DFT (r2SCAN) run on WPtCd (P4/nmm) finished: elastic constant C33 = 204.3 GPa, elastic constant C44 = 14.88 GPa, Poisson's ratio (Hill average) = 0.375, longitudinal speed of sound in a polycrystal = 3.659 km/s, transverse speed of sound in a polycrystal = 1.635 km/s, elastic Debye temperature = 214.1 K
hybrid DFT (HSE06) run on ordered Sn₀.₅Ge₀.₅Pb₂ (P3m1, #156) finished: elastic constant C33 = 53.90 GPa, elastic constant C44 = 11.35 GPa, Poisson's ratio (Hill average) = 0.341, longitudinal speed of sound in a polycrystal = 2.584 km/s, transverse speed of sound in a polycrystal = 1.270 km/s, elastic Debye temperature = 127.2 K
DFT (PBEsol) run on ZrSc₇Bi₄ (I-42m, #121) finished: elastic constant C33 = 158.5 GPa, elastic constant C44 = 27.81 GPa, Poisson's ratio (Hill average) = 0.293, longitudinal speed of sound in a polycrystal = 4.090 km/s, transverse speed of sound in a polycrystal = 2.214 km/s, elastic Debye temperature = 256.1 K
DFT (PBEsol) run on Ta₄AuC₂As (P-6m2, #187) finished: elastic constant C33 = 382.8 GPa, elastic constant C44 = 132.3 GPa, Poisson's ratio (Hill average) = 0.289, longitudinal speed of sound in a polycrystal = 5.116 km/s, transverse speed of sound in a polycrystal = 2.787 km/s, elastic Debye temperature = 381.9 K
DFT (PBEsol) run on HfPtSi (P6₃mc, #186) finished: elastic constant C33 = 229.8 GPa, elastic constant C44 = 90.36 GPa, Drude plasma energy (in the basal plane) = 2.698 eV, resistivity times mean free path, ρλ (mean over directions) = 39.01 10⁻¹⁶ Ω m², resistivity times mean free path, ρλ (in the basal plane) = 36.73 10⁻¹⁶ Ω m², Poisson's ratio (Hill average) = 0.306
hybrid DFT (HSE06) run on TiNiSi₄ (R-3m, #166) finished: elastic constant C33 = 316.1 GPa, elastic constant C44 = 107.9 GPa, Poisson's ratio (Hill average) = 0.262, longitudinal speed of sound in a polycrystal = 7.843 km/s, transverse speed of sound in a polycrystal = 4.455 km/s, elastic Debye temperature = 605.2 K
DFT (PBEsol) run on Ti₃AlC₂N₂ (P3m1, #156) finished: elastic constant C33 = 462.9 GPa, elastic constant C44 = 149.9 GPa, Poisson's ratio (Hill average) = 0.328
DFT (r2SCAN) run on beta-MoSi₂ (P6₂22, #180) finished: elastic constant C33 = 447.7 GPa, elastic constant C44 = 156.2 GPa, Poisson's ratio (Hill average) = 0.203, longitudinal speed of sound in a polycrystal = 8.354 km/s, transverse speed of sound in a polycrystal = 5.099 km/s, elastic Debye temperature = 707.3 K; vs expt.: MoSi2 (I4/mmm): Poisson's ratio = 0.15 (single crystal, ultrasonic pulse echo at room temperature), Debye temperature = 759 K (single crystal, from elastic constants, from pulse-echo elastic constants at room temperature)
DFT (PBEsol) run on Y₃S₂ (R-3m, #166) finished: elastic constant C33 = 128.8 GPa, elastic constant C44 = 44.79 GPa, Poisson's ratio (Hill average) = 0.282, longitudinal speed of sound in a polycrystal = 5.246 km/s, transverse speed of sound in a polycrystal = 2.890 km/s, elastic Debye temperature = 335.9 K
DFT (PBEsol) run on YRe₂Ga₂C (P4/mmm, #123) finished: elastic constant C33 = 268.0 GPa, elastic constant C44 = 70.01 GPa, Poisson's ratio (Hill average) = 0.286, longitudinal speed of sound in a polycrystal = 5.393 km/s, transverse speed of sound in a polycrystal = 2.954 km/s, elastic Debye temperature = 393.8 K
DFT (r2SCAN) run on PtCo₃Si₄ (R3, #146) finished: elastic constant C33 = 387.9 GPa, elastic constant C44 = 82.13 GPa, Poisson's ratio (Hill average) = 0.334, longitudinal speed of sound in a polycrystal = 6.364 km/s, transverse speed of sound in a polycrystal = 3.179 km/s, elastic Debye temperature = 470.6 K
hybrid DFT (HSE06) run on Nb2PtPd (P4/mmm) finished: elastic constant C33 = 400.7 GPa, elastic constant C44 = 139.4 GPa, Poisson's ratio (Hill average) = 0.311
DFT (PBEsol) run on Pt₅Zn₃ (R-3m, #166) finished: elastic constant C33 = 366.1 GPa, elastic constant C44 = 73.51 GPa, Poisson's ratio (Hill average) = 0.331, longitudinal speed of sound in a polycrystal = 4.484 km/s, transverse speed of sound in a polycrystal = 2.256 km/s, elastic Debye temperature = 309.6 K
DFT (PBEsol) run on Ba₃PtO₄ (I4/mmm, #139) finished: elastic constant C33 = 115.2 GPa, elastic constant C44 = 11.36 GPa, Poisson's ratio (Hill average) = 0.337
hybrid DFT (HSE06) run on In₅AlN₃P₃ (P3m1, #156) finished: elastic constant C33 = 191.2 GPa, elastic constant C44 = 34.61 GPa, Poisson's ratio (Hill average) = 0.311, Vickers hardness (empirical estimate) = 6.298 GPa, longitudinal speed of sound in a polycrystal = 5.375 km/s, transverse speed of sound in a polycrystal = 2.812 km/s
DFT (LDA) run on CoPb₂ (I4/mcm, #140) finished: elastic constant C33 = 162.7 GPa, elastic constant C44 = 27.21 GPa, highest zone-centre vibration of the computed cell = 164.4 cm⁻¹, Poisson's ratio (Hill average) = 0.316, longitudinal speed of sound in a polycrystal = 3.328 km/s, transverse speed of sound in a polycrystal = 1.725 km/s
DFT (PBEsol) run on MgHfN2 (R-3m) finished: elastic constant C33 = 371.9 GPa, elastic constant C44 = 106.3 GPa, Poisson's ratio (Hill average) = 0.209, longitudinal speed of sound in a polycrystal = 6.677 km/s, transverse speed of sound in a polycrystal = 4.049 km/s, elastic Debye temperature = 598.2 K
BEEF-vdW run on InB₂P₂Sb (P3m1, #156) finished: elastic constant C33 = 217.8 GPa, elastic constant C44 = 51.44 GPa, Poisson's ratio (Hill average) = 0.243, Vickers hardness (empirical estimate) = 7.762 GPa, longitudinal speed of sound in a polycrystal = 5.656 km/s, transverse speed of sound in a polycrystal = 3.296 km/s
DFT (PBEsol) run on Ba2HfS2Se2 (I4/mmm) finished: elastic constant C33 = 106.5 GPa, elastic constant C44 = 19.31 GPa, Poisson's ratio (Hill average) = 0.281, longitudinal speed of sound in a polycrystal = 4.164 km/s, transverse speed of sound in a polycrystal = 2.300 km/s, elastic Debye temperature = 251.9 K
DFT (PBEsol) run on Hf₂SiC (P6₃/mmc, #194) finished: elastic constant C33 = 310.1 GPa, elastic constant C44 = 136.6 GPa, Poisson's ratio (Hill average) = 0.232, longitudinal speed of sound in a polycrystal = 5.459 km/s, transverse speed of sound in a polycrystal = 3.226 km/s, elastic Debye temperature = 430.1 K
DFT (PBEsol) run on Ti3RuAl2 (P4/mmm) finished: elastic constant C33 = 124.4 GPa, elastic constant C44 = 70.87 GPa, Drude plasma energy (mean over directions) = 3.536 eV, Drude plasma energy (in the basal plane) = 3.888 eV, Drude plasma energy (along c) = 2.699 eV, resistivity times mean free path, ρλ (mean over directions) = 10.37 10⁻¹⁶ Ω m²
DFT (PBEsol) run on Co₂Ga₂Ge (P-3m1, #164) finished: elastic constant C33 = 306.8 GPa, elastic constant C44 = 76.76 GPa, Drude plasma energy (mean over directions) = 4.721 eV, Drude plasma energy (in the basal plane) = 5.074 eV, Drude plasma energy (along c) = 3.920 eV, resistivity times mean free path, ρλ (mean over directions) = 9.889 10⁻¹⁶ Ω m²
hybrid DFT (HSE06) run on NbCo2Cu (P4/mmm) (remark: doubtful: a missing or small moment may come from starting with too little spin, or none) finished: elastic constant C33 = 348.2 GPa, elastic constant C44 = 133.5 GPa
BEEF-vdW run on SrIr2In2 (I4/mmm) finished: elastic constant C33 = 145.2 GPa, elastic constant C44 = 29.16 GPa, Poisson's ratio (Hill average) = 0.355, longitudinal speed of sound in a polycrystal = 3.556 km/s, transverse speed of sound in a polycrystal = 1.687 km/s, elastic Debye temperature = 197.4 K